| compound | symmetry | case | method | remark | result | measured |
|---|---|---|---|---|---|---|
| anti-K2NiF4-type Ca₄Sb₂O | - | +0.8% equibiaxial strain in (001) | GLLB-SC | - | electron effective mass 0.26 m_e | - |
| RuCo₂NiSi₈ | Cmmm | under 10 GPa pressure | DFT-r2SCAN | - | density of states within about 0.4 eV of the Fermi level 0.285 states/eV per atom | - |
| Heusler TiCo2Sn | Fm-3m | - | vdW-DF-C09 | - | formation energy -0.39 eV/atom | formation enthalpy = -154 kJ/mol (powder, 298 K, high-temperature direct synthesis calorimetry) |
| potassium magnesium fluoride fluoroperovskite | - | - | GW (G₀W₀@PBE) | - | computed smallest direct gap 11.35 eV | - |
| TaIr3 | Pm-3m | on the lattice of ZrIr3 | DFT-PBE | - | density of states within about 0.2 eV of the Fermi level 0.390 states/eV per atom; mean Fermi velocity 5.704 10⁵ m/s; shear modulus (Hill average) 183.3 GPa; Young's modulus (Hill average) 447.5 GPa; elastic constant C11 456.4 GPa; elastic constant C12 172.3 GPa | - |
| SnSi₇ | I-42m | - | PET-MAD-S 1.6 (machine-learned potential) | - | volume 21.7 Å³/atom | - |
| W₂Re₂SSe₇ | Pm | - | DFT (LDA) | - | density of states within about 0.4 eV of the Fermi level 0.379 states/eV per atom | - |
| PdCuNiSn | F-43m | - | vdW-DF | - | computed band gap 0.00 eV | - |
| In2PAs | R3m | - | DFT-r2SCAN | - | formation energy -0.38 eV/atom | - |
| AgCuIn | I4mm | - | DFT-PBE | - | density of states within about 0.2 eV of the Fermi level 0.254 states/eV per atom; mean Fermi velocity 11.82 10⁵ m/s | - |
| Ge₃Si₃N₈ | Pm | +1.5% equibiaxial strain in (100) | DFT-PBE | - | computed smallest direct gap 2.986 eV | - |
| Co₂PdNiGe₄ | Pm | +1.5% equibiaxial strain in (001) | DFT-PBEsol | - | strain normal to the (001) plane -1.649 % | - |
| Cu₆SeS₅ | P3m1 | - | MS2 | doubtful: it includes the strain energy of another functional's geometry | formation energy -0.11 eV/atom | - |
| BaAl₂TiO₆ | R32 | - | DFT-PBEsol | - | electron effective mass 1.03 m_e | - |
| HfTiB₂ | P2₁/m | +1% (001) biaxial strain, out-of-plane dimension fixed | AM05 | - | density of states within about 0.2 eV of the Fermi level 0.518 states/eV per atom | - |
| gallium antimonide | - | nanosheet | DFT (LDA) | doubtful | density of states within about 0.2 eV of the Fermi level 0.125 states/eV per atom | - |
| thortveitite (scandium disilicate) | C2/m | - | MS2 | - | computed smallest direct gap 5.162 eV | - |
| zirconium(IV) nitride | Fd-3m | - | HSE06@PBE | - | computed band gap 1.80 eV | Zr3N4 (phase not stated): band gap = 2.2 eV (approximate value) |
| TaTiWMo | Pmmn | uniaxial strain ∥ [100]: +3% | EAM (force field) | - | energy relative to the unstrained cell 8.814 meV/atom; uniaxial stress, positive in tension 5.468 GPa | - |
| IrPdGe | P-62m | - | SevenNet-l3i5 (machine-learned potential) | without LO-TO splitting | highest zone-center phonon 268 cm-1 | - |
| HfZr2VN4 | P4mm | +2% biaxial strain in the (001) plane | MACE-MPA-0 (machine-learned potential) | - | volume 11.8 Å³/atom | - |
| SiWO5 | I4mm | at 1.5 GPa | r²SCAN+SOC | - | computed smallest direct gap 2.005 eV | - |
| LuCuSn | P63mc | +0.8% biaxial strain in the (10-10) plane | vdW-DF-C09 | - | density of states within about 0.2 eV of the Fermi level 0.154 states/eV per atom; energy relative to the unstrained cell 1.298 meV/atom; mean in-plane stress, positive in tension 1.288 GPa | - |
| orthorhombic TiNiSi | Pnma | - | DFT-PBE | - | longest distance from Ti to its first shell of neighbours 2.901 Å | - |